Calculated properties

| crystal | space group | method | remark | result | measured |
|---|---|---|---|---|---|
| IrTaCa | #129 | DFT-r2SCAN | metallic, and in good metals electrons carry most of the heat | electron thermal conductivity k_e at 300 K (WF law) 44 W/(m·K); Pugh ratio (K/G) 2.33; speed of longitudinal sound waves 3.77 km s⁻¹; speed of sound (transverse waves) 1.97 km s⁻¹; average sound velocity 2.20 km s⁻¹; Debye characteristic temperature 229 K; κ_min 0.52 W/(m·K) | - |
| Al3CuRu2 | #65 | DFT-r2SCAN | metallic, and in good metals electrons carry most of the heat | electron thermal conductivity k_e at 300 K (WF law) 51 W/(m·K); Pugh ratio (K/G) 1.75; speed of longitudinal sound waves 6.77 km s⁻¹; speed of sound (transverse waves) 3.85 km s⁻¹; average sound velocity 4.28 km s⁻¹; Debye characteristic temperature 541 K; κ_min 1.4 W/(m·K) | - |
| SrPdSi3 | I4mm | DFT-r2SCAN | metallic, and in good metals electrons carry most of the heat | electron thermal conductivity k_e at 300 K (WF law) 33 W/(m·K); Pugh ratio (K/G) 1.99; speed of longitudinal sound waves 5.60 km s⁻¹; speed of sound (transverse waves) 3.07 km s⁻¹; average sound velocity 3.42 km s⁻¹; Debye characteristic temperature 385 K; κ_min 0.93 W/(m·K) | Debye temperature 359 K (polycrystal, calorimetric, low-temperature heat capacity) |
| Sc3Si5 | #189 | DFT-r2SCAN | metallic, and in good metals electrons carry most of the heat | electron thermal conductivity k_e at 300 K (WF law) 18 W/(m·K); Pugh ratio (K/G) 1.30; speed of longitudinal sound waves 7.76 km s⁻¹; speed of sound (transverse waves) 4.79 km s⁻¹; average sound velocity 5.28 km s⁻¹; Debye characteristic temperature 615 K; κ_min 1.5 W/(m·K) | - |
| NiCaAsN | #129 | DFT-r2SCAN | metallic, and in good metals electrons carry most of the heat | electron thermal conductivity k_e at 300 K (WF law) 18 W/(m·K); Pugh ratio (K/G) 1.87; speed of longitudinal sound waves 6.05 km s⁻¹; speed of sound (transverse waves) 3.38 km s⁻¹; average sound velocity 3.76 km s⁻¹; Debye characteristic temperature 457 K; κ_min 1.2 W/(m·K) | - |
| ScGe2 | Cmcm | DFT-r2SCAN | metallic, and in good metals electrons carry most of the heat | electron thermal conductivity k_e at 300 K (WF law) 38 W/(m·K); Pugh ratio (K/G) 1.43; speed of longitudinal sound waves 5.38 km s⁻¹; speed of sound (transverse waves) 3.24 km s⁻¹; average sound velocity 3.58 km s⁻¹; Debye characteristic temperature 404 K; κ_min 0.95 W/(m·K) | - |
| HfZrNi2 | Amm2 | DFT-r2SCAN | metallic, and in good metals electrons carry most of the heat | electronic contribution to the thermal conductivity (WF law, PBEsol, 300 K) 26 W/(m·K); Pugh ratio (K/G) 3.84; speed of longitudinal sound waves 4.59 km s⁻¹; speed of sound (transverse waves) 2.02 km s⁻¹; average sound velocity 2.28 km s⁻¹; Debye characteristic temperature 268 K; κ_min 0.75 W/(m·K) | - |
| BaRuP | P4/nmm | r2SCAN+rVV10 | metallic, and in good metals electrons carry most of the heat | charge-carrier thermal conductivity LσT at 300 K calculated with r²SCAN 16 W/(m·K); Pugh ratio (K/G) 2.01; speed of longitudinal sound waves 3.52 km s⁻¹; speed of sound (transverse waves) 1.93 km s⁻¹; average sound velocity 2.15 km s⁻¹; Debye characteristic temperature 213 K; κ_min 0.46 W/(m·K) | - |
| ordered Ba0.5Sr0.5PdAs | #164 | r2SCAN+rVV10 | metallic, and in good metals electrons carry most of the heat | charge-carrier thermal conductivity LσT at 300 K calculated with r²SCAN 21 W/(m·K); Pugh ratio (K/G) 2.32; speed of longitudinal sound waves 4.11 km s⁻¹; speed of sound (transverse waves) 2.15 km s⁻¹; average sound velocity 2.40 km s⁻¹; Debye characteristic temperature 246 K; κ_min 0.55 W/(m·K) | - |
| Ir7Sc4Si6 | #229 | DFT-r2SCAN | metallic, and in good metals electrons carry most of the heat | electron thermal conductivity k_e at 300 K (WF law) 15 W/(m·K); Pugh ratio (K/G) 1.66; speed of longitudinal sound waves 5.80 km s⁻¹; speed of sound (transverse waves) 3.35 km s⁻¹; average sound velocity 3.72 km s⁻¹; Debye characteristic temperature 447 K; κ_min 1.1 W/(m·K) | - |
| ordered Mg0.75Zn0.25Zr3 | #123 | DFT-r2SCAN | metallic, and in good metals electrons carry most of the heat | electron thermal conductivity k_e at 300 K (WF law) 6.5 W/(m·K); Pugh ratio (K/G) 1.93; speed of longitudinal sound waves 4.92 km s⁻¹; speed of sound (transverse waves) 2.72 km s⁻¹; average sound velocity 3.03 km s⁻¹; Debye characteristic temperature 322 K; κ_min 0.73 W/(m·K) | - |
| AgPd | #227 | DFT-r2SCAN | metallic, and in good metals electrons carry most of the heat | electron thermal conductivity k_e at 300 K (WF law) 200 W/(m·K); Pugh ratio (K/G) 3.04; speed of longitudinal sound waves 4.29 km s⁻¹; speed of sound (transverse waves) 2.05 km s⁻¹; average sound velocity 2.31 km s⁻¹; Debye characteristic temperature 273 K; κ_min 0.74 W/(m·K) | - |